First-principles data

trigonal ordered Ga₀.₅Al₀.₅N (P3m1, no. 156), V_N⁰ (next to 1 Al and 3 Ga), 36-atom host supercell, chemical potentials taken from the elemental phases
functional: PBEsol
ΔE_f: 4.34 eV

tetragonal ordered MgTe₀.₅Se₀.₅ (P-4m2, no. 115)
functional: PBEsol
cell volume per atom: 29.6 Å^3/atom

(001) cubic Co surface (Fm-3m, no. 225), 6.9 Å slab
functional: revPBE
remark: doubtful: it includes the strain energy of another functional's geometry
surface energy per unit area: 2.63 J/m2
experiment: Co (Fm-3m): mean surface energy 2.282 J/m² (high temperature, near melting point)

orthorhombic MnCs₂S₂ (Ibam, no. 72)
functional: PBE
maximum local spin moment: 4.118 μB

L12 MnPt3 (Pm-3m), (111) surface, 11.2 Å film
functional: MACE-MPA-0 (machine-learned potential)
surface energy per unit area: 1.69 J/m2

(11-20) rhombohedral MnAsO₃ surface (R3m, no. 160), 10.9 Å slab
functional: PET-OMat-S (machine-learned potential)
surface energy per unit area: 0.49 J/m2

(0001) rhombohedral Cu₃InO₂ surface (R-3m, no. 166), 13.1 Å slab
functional: PBE+D3(BJ)
electron affinity: 3.95 eV

tetragonal TiZr₂HfO₈ (I-4, no. 82), vanadium on the Ti site, 1 out of 4
functional: HSEsol
remark: doubtful
calculated largest eigenvalue gap in the neighborhood of the Fermi level: 2.702 eV

VOBr, Cl_O in a sheet, 25% Cl doping
functional: rev-vdW-DF2
electronic density of states near the Fermi level (within about 0.4 eV): 0.633 states/eV per atom
spin polarization P close to the Fermi level: 84.54 %
total spin magnetic moment of the cell: 9.013 μB
maximum local spin moment: 2.157 μB

TaVN2 (P-6)
functional: PET-OMat-S (machine-learned potential)
cell volume per atom: 10.4 Å^3/atom

hexagonal MoHfN₂ (P-6m2, no. 187)
functional: SevenNet-l3i5 (machine-learned potential)
compression modulus: 314 GPa

tetragonal AlSc₃Y₂La₂O₁₂ (P-4, no. 81)
functional: PBEsol
cell volume per atom: 12.0 Å^3/atom

trigonal Al₂TaTi₅C₄ (P3m1, no. 156)
functional: SevenNet-0 (machine-learned potential)
polycrystalline shear modulus in the Voigt-Reuss-Hill approximation: 76.36 GPa
Hill-averaged Young's modulus: 198.1 GPa
second-order elastic constant C11: 297.7 GPa
second-order elastic constant C12: 124.0 GPa
second-order elastic constant C13: 101.0 GPa
second-order elastic constant C33: 234.5 GPa

rhombohedral BiSb₃ (R3m, no. 160), Ga_Sb (next to 6 Sb), 1 out of 21
functional: PBEsol
substitution energy: 0.25 eV

SrMnO3 (I4/mcm)
functional: HSE06
calculated largest eigenvalue gap in the neighborhood of the Fermi level: 1.781 eV
calculated energy gap between occupied and unoccupied states: 1.781 eV
maximum local spin moment: 2.820 μB
experiment: SrMnO3 (4H hexagonal perovskite, P63/mmc): band gap 2.5 eV (film, UV-Vis transmission); SrMnO3 (Pm-3m): ordered moment 2.6 μB (for Mn, 77 K, neutron diffraction)

ZnSn2O5 (Cmcm), (001) surface, 15.4 Å film
functional: PBE
valence band maximum below the vacuum level: 6.48 eV

monoclinic CsH₂AsO₄ (P2₁/m, no. 11)
functional: PBEsol
average high-frequency dielectric constant: 2.604
n_∞ (orientational average): 1.614
experiment: CsH2AsO4 (tetragonal, I-42d): refractive index 1.55 (at 633 nm, along c)

Mo3SeS5 (Cm)
functional: LDA
average electron effective mass: 0.86 m₀

(10-10) ZnO surface, 5.6 Å slab
functional: PBE+D3(BJ)
remark: doubtful: it includes the strain energy of another functional's geometry
surface energy per unit area: 1.12 J/m2

Ge₃N₄, film, in (0001) orientation,, roughly 8 Å in thickness, outermost N sites occupied by As
functional: PBE
calculated min. direct gap: 0.956 eV

rhombohedral Al₂GaInO₆ (R3, no. 146)
functional: HSE06@PBE
calculated largest eigenvalue gap in the neighborhood of the Fermi level: 4.479 eV
calculated energy gap between occupied and unoccupied states: 4.479 eV

(11-20) wurtzite Si₀.₅Ge₀.₅ surface (P6₃mc, no. 186), hydrogen-terminated film, 3.9 Å thick
functional: HSE06@PBE
electron affinity: 2.26 eV

FePdPb4 (I422)
functional: r²SCAN
calculated band gap: 0.00 eV

tetragonal Cs₂SiCl₅F (I4mm, no. 107)
functional: r2SCAN+rVV10
average electron effective mass: 0.66 m₀